HSE06 run on ordered Cs1.5K0.5S (space group No. 115), neutral Cs_K center, supercell size: 24 atoms finished: computed widest gap near the Fermi level = 2.848 eV, computed gap between filled and empty levels = 2.848 eV
B3LYP run on V2CaO5 (space group No. 59), Nb_V center, x_Nb = 25% (remark: not the ground state; doubtful: the moment doesn't fit the electron count, so bands are partly filled on this k-mesh) finished: computed widest gap near the Fermi level = 1.473 eV, computed gap between filled and empty levels = 0.000 eV, net spin moment of the cell = 3.001 μB, largest spin moment on one atom = 1.205 μB
evGW0@r²SCAN run on MgCa2Se3 (space group No. 71), As_Se center (site 2 of 2), 1 in every 15 substituted finished: computed widest gap near the Fermi level = 1.584 eV, computed gap between filled and empty levels = 1.127 eV
HSE06 run on ordered Ga0.375Al0.625P0.25As0.75 (space group No. 160), neutral H_i center, supercell size: 48 atoms finished: computed widest gap near the Fermi level = 1.089 eV, computed gap between filled and empty levels = 0.000 eV
HSE06 run on Ra2ZnTeO6 (space group Fm-3m), Sb substituting for Zn, 1 in 4 finished: computed widest gap near the Fermi level = 1.727 eV, computed gap between filled and empty levels = 0.000 eV
LDA run on Ag2TeS2Se (space group Cc), Bi substituting for Te, 1 in 8 finished: computed widest gap near the Fermi level = 0.994 eV, computed gap between filled and empty levels = 0.000 eV
r²SCAN run on Na5CuO2Te (space group P4/mmm), Sb substituting for Te, 1 in 4 finished: computed widest gap near the Fermi level = 1.329 eV, computed gap between filled and empty levels = 0.000 eV
HSE06 run on kesterite CZTS, Au_Cu center (site 2 of 2), 1 in every 8 substituted (remark: doubtful) finished: computed widest gap near the Fermi level = 1.233 eV
GW (G0W0 from r²SCAN) run on ordered InTe0.25Se0.375S0.375 (space group No. 6) finished: computed widest gap near the Fermi level = 1.271 eV, computed gap between filled and empty levels = 1.271 eV
HSE06 run on strontium metaniobate (space group No. 14), Se_O center (site 5 of 6), 1 in every 24 substituted finished: computed widest gap near the Fermi level = 2.670 eV, computed gap between filled and empty levels = 2.670 eV [expt.: undoped SrNb2O6 (P21/c): band gap = 4.18 eV (powder, UV-vis diffuse reflectance absorption edge)]
HSE06 run on ordered Ga0.75Al0.25P0.875Sb0.125 (space group No. 1), neutral Ga_P center (site 7 of 7), supercell size: 32 atoms finished: computed widest gap near the Fermi level = 0.850 eV, computed gap between filled and empty levels = 0.000 eV
PBE0 run on AlGa2P3 (space group No. 156), neutral Ga_P center (site 1 of 6), supercell size: 36 atoms (remark: doubtful: the moment doesn't fit the electron count, so bands are partly filled on this k-mesh) finished: computed widest gap near the Fermi level = 0.495 eV, computed gap between filled and empty levels = 0.000 eV, net spin moment of the cell = 1 μB, largest spin moment on one atom = 0.160 μB